We ran vdW-DF-cx on 2H beta-GaSe (remark: without LO-TO splitting) and found that its top optical phonon is 304 cm⁻¹. Experiment gives it a highest zone-centre phonon of 306.4 cm⁻¹ (hexagonal layered (beta), single crystal, Raman scattering). We ran PET-OMat-S (machine-learned potential) on Pd2Ag3Cu2Ga (Pmmm) and found that its shear modulus (Hill average) is 35.47 GPa and its Young's modulus (Hill average) is 96.78 GPa. When Cu2MgSnS4 (I-4) (+3% biaxial strain in the (001) plane) is calculated with GLLB-SC, the calculated smallest direct gap is 1.137 eV. In experiments on Cu2MgSnS4 (I-4), the band gap is 1.55 eV (film, optical absorption). We ran PBE0@PBE on HfSi5N8 (I-4) (under uniaxial strain of -1.6% in the [001] direction) and found that its calculated smallest direct gap is 5.576 eV. We ran SevenNet-0 (machine-learned potential) on zinc-blende GaAs (F-43m) (+1.5% biaxial strain in the (001) plane) (remark: without LO-TO splitting) and found that its top optical phonon is 215 cm⁻¹. As measured, unstrained GaAs (F-43m) has a highest zone-centre phonon of 269 cm⁻¹ (far-infrared ellipsometry). When tetragonal LLTO (Ti2LaLiO6) is calculated with DFT (PBE), the elastic constant C33 is 303.9 GPa, the elastic constant C44 is 67.68 GPa, the Poisson's ratio (Hill average) is 0.295, the longitudinal speed of sound in a polycrystal is 7.844 km/s, the transverse speed of sound in a polycrystal is 4.230 km/s and the elastic Debye temperature is 617.2 K. We ran GFN1-xTB (tight binding) on WNbS3Se (C2/m) (+0.75% (100) biaxial strain) (remark: doubtful: the cells may differ in a second way, such as a distortion that only some of them made, so their differences needn't come from the stated change) and found that its volume is 17.2 Å³ per atom. We ran DFT (PBEsol) on ε-NbN (relaxed from P63/mmc polymorph 1) and found that its volume is 10.6 Å³ per atom. As measured, NbN (Fm-3m) has a volume of 10.52 Å³/atom (diffraction). When SnTiSrBaO6 (P4/nmm) is calculated with DFT (PBE) (remark: doubtful), the hole mass (harmonic mean over directions) is 1.123 m_e. When Re3Mn3Pt2 (P-6m2) is calculated with PET-OMat-S (machine-learned potential), the elastic constant C44 is 126.7 GPa. We ran DFT (PBEsol) on AlInO3 (R3c) (-0.5% (11-20) biaxial strain) and found that its volume is 10.1 Å³ per atom. We ran PET-MAD-S 1.6 (machine-learned potential) on Sn4PbTe5 (I4/mmm) (+2% (100) biaxial strain) and found that its energy relative to the unstrained cell is 5.458 meV/atom and its mean in-plane stress, positive in tension is 1.313 GPa. We ran DFT (PBE) on alpha-GaAsO4 (remark: doubtful) and found that its hole mass (harmonic mean over directions) is 6.475 m_e. When rock-salt TiN (Fm-3m) (-2% uniaxial strain along [001]) is calculated with GFN1-xTB (tight binding), the lowest optical phonon at the zone centre (negative if imaginary) is 265.6 cm⁻¹. When Ga3ScO6 (R-3) (at the lattice parameters of ScIn3O6) is calculated with DFT (PBE), the calculated smallest direct gap is 2.030 eV. We ran HSE06 hybrid DFT on Zn4MgCaAs4 (P2/m) and found that its calculated smallest direct gap is 0.916 eV. When Mn2SeTe (C222) is calculated with MACE-MPA-0 (machine-learned potential) (remark: doubtful), the energy of formation is -0.28 eV per atom. When NiPdPt2Si4 (Pm) is calculated with MACE-MPA-0 (machine-learned potential), the lowest optical phonon at the zone centre (negative if imaginary) is 56.36 cm⁻¹. We ran LAK on Be12Hf (I4/mmm) and found that its density of states within about 0.4 eV of the Fermi level is 0.178 states/eV per atom. When GeSi7 (P3m1) is calculated with GFN1-xTB (tight binding), the volume is 22.3 Å³ per atom. We ran DFT (PBE) on delafossite-type TaCuN2 (+1.6% (10-10) biaxial strain) and found that its volume is 12.9 Å³ per atom. In the lab, unstrained TaCuN2 (R-3m) shows a volume of 12.38 Å³/atom (293 K, diffraction). We ran DFT (PBEsol) on LiNbO3-type MgSiO3 and found that its volume is 8.6 Å³ per atom. In experiments on MgSiO3 (Pbca), the volume is 10.40 Å³/atom (diffraction). We ran DFT (PBE) on SiGeO4 (P63mc) (remark: doubtful: it includes the strain energy of another functional's geometry) and found that its energy of formation is -2.14 eV per atom. We ran PW91 on ZB InP and found that its Poisson's ratio (Hill average) is 0.278, its Vickers hardness (empirical estimate) is 4.808 GPa, its longitudinal speed of sound in a polycrystal is 4.734 km/s, its transverse speed of sound in a polycrystal is 2.627 km/s and its elastic Debye temperature is 293.2 K. As measured, InP (F-43m) has a Poisson's ratio of 0.369 (zincblende, 300 K, stress and strain within {111} plane; derived from measured elastic constants, ultrasonic wave velocity), a Knoop hardness of 535 kgf/mm², or 5.25 GPa (zincblende, 300 K), a longitudinal speed of sound of 5.13 km/s, a transverse speed of sound of 3.1 km/s (zincblende, 300 K) and a Debye temperature of 321 K (zincblende, 300 K). We ran HSE06@PBE on Bi2Te3 (R-3m) (-1.2% (0001) biaxial strain) and found that its calculated smallest direct gap is 0.605 eV. In the lab, unstrained Bi2Te3 (R-3m) shows a smallest direct gap of 0.18 eV. We ran r2SCAN meta-GGA on LiF (Fm-3m) (at 2.5 GPa) and found that its calculated band gap is 10.92 eV. Experiment gives LiF (Fm-3m) at ambient pressure a band gap of 14.2 eV (bulk). We ran PET-OMat-S (machine-learned potential) on VHfSi (F-43m) and found that its longitudinal speed of sound in a polycrystal is 3.626 km/s, its transverse speed of sound in a polycrystal is 1.369 km/s and its elastic Debye temperature is 173.2 K. We ran rev-vdW-DF2 on InBN2 (Amm2) and found that its volume is 11.7 Å³ per atom. We ran r2SCAN meta-GGA on B1 LiCl and found that its volume is 16.5 Å³ per atom. Measurements on LiCl (Fm-3m) find a volume of 17.00 Å³/atom (diffraction). We ran PBE+D3 on K2ZnH2Br2 (P4/mmm) and found that its hole mass (harmonic mean over directions) is 0.746 m_e. We ran Stillinger-Weber (force field) on Cd4TeS3 (P-43m) (under uniaxial strain of +0.8% in the [111] direction) and found that its volume is 27.1 Å³ per atom. We ran DFT (PBE) on Zn5MgO6 (P3m1) (+1.6% (10-10) biaxial strain) and found that its volume is 12.6 Å³ per atom.